How well do first-principles methods describe C5H7CdCl2NO2 (P212121)?

Volume: expt.: 12.53 Å³/atom (268 K, diffraction) | calculated: r2SCAN+rVV10 12.11 Å³/atom